Computed values

Formula	Symmetry	expt.	Method	Result
CsSn6Te8	Immm	-	r2SCAN+rVV10	formation energy per atom -0.39 eV per atom
orthorhombic SrNiIn4	Cmcm	-	r2SCAN, with independent particles	film extinction coefficient at 193 nm 1.89; n (film, λ = 193 nm) 0.75
monoclinic AgZnGaTe3	Cm	-	AMSET without the carriers' screening of phonons (r2SCAN's bands fitted to HSE06's, with spin-orbit coupling)	μ_h (AMSET, 300 K) 171 cm² V⁻¹ s⁻¹; p-type PF_max (AMSET, 300 K) 6.29 μW/(cm K²); thermoelectric power from AMSET for 10¹⁹ holes/cm³ at 300 K 205 μV K⁻¹; μ_h (AMSET, 300 K, second-best axis) 100 cm² V⁻¹ s⁻¹; inverse hole lifetime due to polar phonons in the impurity-free crystal at 300 K 29.5 per ps; ratio of POP to total scattering rate for holes in the pristine crystal at T = 300 K 92 %
trigonal Ga4V2O9	P-3c1	-	r2SCAN+U	calculated minimum vertical gap between the valence and conduction bands 1.03 eV
monoclinic Ca3MoO6(111) surface	P2_1/c	-	r²SCAN	surface formation energy 1.03 J/m2
orthorhombic LaPtIn4	Cmcm	-	r²SCAN	formation energy per atom -0.70 eV per atom
CaMg2H6	P4/mmm	-	r2SCAN+rVV10	compression modulus 47 GPa
tetragonal CuInSiS4	I-4	-	r2SCAN+rVV10	κ_L along a at 300 K (BTE, r2SCAN) 6.89 W m⁻¹ K⁻¹; lattice thermal conductivity along the b axis at 300 K (BTE, r2SCAN) 6.89 W m⁻¹ K⁻¹; lattice thermal conductivity along the c axis at 300 K (BTE, r2SCAN) 9.78 W m⁻¹ K⁻¹; thermal-conductivity-weighted median phonon mean free path at 300 K from r2SCAN BTE calculations 150.9 nm; average lattice thermal conductivity κ_L at 300 K without isotope scattering (Boltzmann transport equation, r2SCAN) 7.90 W m⁻¹ K⁻¹; fractional four-phonon contribution to the inverse lifetime of heat-carrying phonons at 300 K from Boltzmann transport theory at the r2SCAN level 15.5 %
CdMoO2(PO4)	P21/c	-	r2SCAN+rVV10	D_calc 4.94 g cm⁻³; decomposition energy (negative if stable) -5 meV/atom; cohesive energy per atom 5.27 eV per atom
tetragonal Cu2AlBS4	I-4	-	r²SCAN	absolute ratio of negative- to positive-Grüneisen mode contributions to thermal expansion at 300 K, calculated with r²SCAN 0.00 %; mean linear thermal expansion coefficient at 300 K within the full quasi-harmonic approximation (r2SCAN) 9.0 ×10⁻⁶ K⁻¹
black dioptase (CuSiO3)	R-3	volume 15.50 Å³/atom (diffraction)	r2SCAN+U	mean atomic volume 15.6 A^3/atom
orthorhombic AlMoO4	Cmmm	-	Boltzmann equation in r2SCAN+U	proportion of κ_lat carried by intermode tunnelling at 300 K calculated with r2SCAN+U 1.93 %; mean fractional phonon linewidth ⟨Γ/ω⟩ at T = 300 K from r²SCAN+U 1.6 %